[r2SCAN+D3(BJ)-ATM] RbMgCl3 (rubidium magnesium chloride) (space group Pm-3m): cell volume per atom = 24.7 Å³/atom [experiment: RbMgCl3 (P63/mmc): volume = 25.54 Å³/atom (diffraction)]
[MACE-MPA-0+D3(BJ) (machine-learned potential)] Cs2SrMgI2Br4 (space group I4/mmm): cell volume per atom = 38.9 Å³/atom
[DFT-r2SCAN] barium indium aluminum germanide (BaInAlGe2) (space group P3m1): cell volume per atom = 26.8 Å³/atom
[r2SCAN+SOC] intermetallic PdAg3 (space group Pm-3m): cell volume per atom = 16.6 Å³/atom